First-principles data

ordered In₂.₅Ga₀.₅S₄ (space group I4̄) (-2% strain applied along the [110] axis) was studied in r2SCAN (remark: doubtful: the cell's symmetry or starting geometry may have kept it from a lower structure), where its volume equals 22.8 Å³ per atom.
Within r2SCAN, ScAlNAs (space group R3m) is found to have a volume of 17.9 Å³ per atom.
Within rev-vdW-DF2, Cd6S5Se (space group P31m) is found to have a volume of 26.5 Å³ per atom.
ordered LiMg₀.₅Hg₀.₅F₃ (space group R3) was studied in SCAN+rVV10, where its volume equals 10.7 Å³ per atom.
FePd (space group I4₁/amd) (under biaxial strain of +0.5% in the (001) plane) was studied in OFR2, where its volume equals 13.4 Å³ per atom.
Within PBEsol, Sr2TeH2 (space group I4/mmm) is found to have a volume of 21.7 Å³ per atom.
Within BEEF-vdW, TiTe (space group Pnma) is found to have a volume of 21.7 Å³ per atom. In the lab, TiTe (P63/mmc) shows a volume of 20.34 Å³/atom (diffraction).
HgZn2SeTe2 (space group Imm2) was studied in MACE-MPA-0 (machine-learned potential), where its volume equals 30.0 Å³ per atom.
Within PBEsol, Ti3Ag5 (space group Amm2) is found to have a volume of 16.5 Å³ per atom.
BeAg₂GeSe₄ (space group I4̄) was studied in PBEsol, where its volume equals 22.4 Å³ per atom.
ordered Cd₀.₂₅Zn₀.₇₅Te (space group R3m) was studied in SevenNet-l3i5 (machine-learned potential), where its volume equals 31.2 Å³ per atom.
RbGeSbBr6 (space group P312) (+2% uniaxial strain along [0001]) was studied in optB88-vdW (remark: doubtful: it relaxed to a cell whose proportions differ from the given one's by over 8%), where its volume equals 37.8 Å³ per atom.
CsKAuP (space group P2₁/m) was studied in PBEsol, where its volume equals 30.4 Å³ per atom.
LuRhF₆ (space group R3̄) was studied in r2SCAN0, where its volume equals 14.7 Å³ per atom.
AuInPd (space group R3̄m) was studied in r2SCAN, where its volume equals 19.2 Å³ per atom.
CuHg₂InSe₄ (space group Cm) was studied in PBEsol, where its volume equals 26.3 Å³ per atom.